Simulation summary

Calculations on Ag2TaNbO6 [P4/mmm] (on the lattice of K2TaNbO6) with PBE yield a theoretical minimum vertical band gap of 1.697 eV. As measured, HfO2 (phase not stated) has a smallest direct gap of 5.9 eV. Calculations on rutile hafnium oxide [P42/mnm] with HSE06@PBE yield a theoretical minimum vertical band gap of 5.838 eV. With HSE06@PBE, we obtain for Ba4InNbO8 [C2/m] (+3% biaxial strain in the (100) plane) a theoretical minimum vertical band gap of 4.807 eV. Calculations on an isolated sheet of Bi4TeSe5 with PBEsol yield a theoretical minimum vertical band gap of 1.178 eV. Experiment gives Ta2O5 (Amm2) a band gap of 4.0 eV (powder, diffuse reflectance). With PBEsol, we obtain for tantalum pentoxide [Pmm2] a theoretical minimum vertical band gap of 2.707 eV. When unstrained GaAs (zincblende, F-43m) is measured, the band gap is 1.42 eV (300 K, spectroscopic ellipsometry). With r2SCAN, we obtain for GaAs [F-43m] (on the lattice of GaP) a theoretical minimum vertical band gap of 1.911 eV. Calculations on an isolated sheet of HfSSe (+1.6% biaxial strain in its plane) with HSE06@PBE yield a theoretical minimum vertical band gap of 1.907 eV. With HSE06@PBE, we obtain for NaCdHBr2 [Pmmm] a theoretical minimum vertical band gap of 3.571 eV. With HSE06, we obtain for GaBP2 [P-4m2] a theoretical minimum vertical band gap of 1.418 eV. Calculations on MoSeTe [R3m] (-1% biaxial strain in the (0001) plane) with HSE06@PBE yield a theoretical minimum vertical band gap of 1.778 eV. Calculations on Ba2HfZrO6 [P4/mmm] (-1.5% uniaxial strain along [110], other dimensions held) with HSE06@PBE yield a theoretical minimum vertical band gap of 5.311 eV. Calculations on Mg5Zn2O7 [C2/m] with HSEsol yield a theoretical minimum vertical band gap of 5.332 eV. Calculations on half-Heusler titanium nickel tin with WC yield a theoretical minimum vertical band gap of 1.208 eV. Calculations on AlB3N4 [Pmm2] (at 2 GPa) with PBE0@PBE yield a theoretical minimum vertical band gap of 5.405 eV. Experiment gives SnSe2 (P-3m1) a smallest direct gap of 1.62 eV (CdI2 type, single crystal, 300 K, forbidden direct transitions, optical absorption edge). Calculations on 1T-tin diselenide [P-3m1] with rev-vdW-DF2 yield a theoretical minimum vertical band gap of 0.477 eV. When GaAl2N3 (alloy, P63mc) is measured, the band gap is 4.87 eV (film, optical transmittance and reflectance). With HSE06@PBE, we obtain for GaAl2N3 [Immm] (+2% biaxial strain in the (001) plane, other dimensions held) a theoretical minimum vertical band gap of 3.728 eV. With HSE06, we obtain for Hf2ZrSSe5 [P3m1] a theoretical minimum vertical band gap of 1.669 eV. Calculations on Cu3In2ScO6 [P-3m1] with HSEsol yield a theoretical minimum vertical band gap of 2.734 eV. Measurements on unstrained Mg2SiO4 (Pnma) find an optical gap of 8.4 eV (optical absorption and reflectivity). With PBE, we obtain for wadsleyite (Mg2SiO4) [Imma] (+1% uniaxial strain along [001]) a theoretical minimum vertical band gap of 4.723 eV. With PBEsol, we obtain for Ga4AlP5 [I-4] a theoretical minimum vertical band gap of 2.026 eV. With rSCAN, we obtain for La2ScGaO6 [Fm-3m] a theoretical minimum vertical band gap of 3.667 eV. Calculations on CsGaF4 [I-4m2] with GW (G0W0@PBE) yield a theoretical minimum vertical band gap of 9.794 eV. Calculations on RbKCl2 [P4/mmm] (-2.4% uniaxial strain along [001], other dimensions held) with PBE yield a theoretical minimum vertical band gap of 4.923 eV. Calculations on HfSiC2 [P63mc] with GW (G0W0@PBEsol) yield a theoretical minimum vertical band gap of 1.505 eV.